Computed values

Task: estimate the r²SCANh result for hedenbergite (FeCaSi2O6).
Answer: computed electronic band gap 2.59 eV

Q: What does r²SCANh give for hcp Gd?
A: The average volume per atom is 34.4 Å3/atom.
Experimentally, Gd (P63/mmc) has a volume of 33.10 Å³/atom (diffraction).

Task: estimate the LC-ωPBE result for CsScSe2O6 (No. 62) (based on the r2SCAN crystal structure).
Answer: computed electronic band gap 11.38 eV
Measurements on it find an optical gap of 5.2 eV (298 K, UV-vis diffuse reflectance).

Q: What does RPBE give for CdO (No. 225)?
A: The formation energy from the elements is -0.89 eV atom⁻¹.
As measured, CdO (Fm-3m) has a formation enthalpy of -258.4 kJ/mol (cubic, 298 K).

Q: What does r²SCANh give for Dy3Ga5O12 (Ia-3d) (remark: 4f levels left out)?
A: The computed electronic band gap is 5.15 eV.

Task: estimate the revPBE result for tetragonal BaO2 (I4/mmm).
Answer: computed electronic band gap 2.48 eV

Task: estimate the LDA result for C15 Co2Nb (No. 227).
Answer: formation energy from the elements -0.24 eV atom⁻¹
In experiments on it, the formation enthalpy is -13.7 kcal/mol, or -0.198 eV/atom (298 K).

Q: What does vdW-DF-cx give for cubic perovskite NiKF3 (remark: in its own antiferromagnetic order)?
A: The net spin moment is 0.00 μB per atom.

Task: estimate the r²SCANh result for TiBr4 (No. 205).
Answer: average volume per atom 37.9 Å3/atom
Experiment gives it a volume of 35.67 Å³/atom (diffraction).

Q: What does r²SCAN, corrected for spin-orbit coupling give for monoclinic WCaSr2O6?
A: The formation energy from the elements is -3.05 eV atom⁻¹.

Task: estimate the optB88-vdW result for CuCs2Cl4 (No. 62).
Answer: longitudinal wave velocity vl 2.59 km s⁻¹, shear-wave speed 1.24 km s⁻¹ and characteristic Debye temperature Θ 128 K

Q: What does HSEsol give for monoclinic LaPO4 (remark: of the electrons alone, at long wavelengths)?
A: The refractive index (RI) is 1.79 and the optical birefringence is 0.0562.
Experimentally, it has a refractive index of 1.84 (monazite, at 589 nm, greatest principal value).